How well do first-principles methods describe SrAuSn (Pnma)?

### Volume
| source | value | notes |
|---|---|---|
| r2SCAN | 26.49 Å³/atom | calculated |
| measured | 25.91 Å³/atom | diffraction |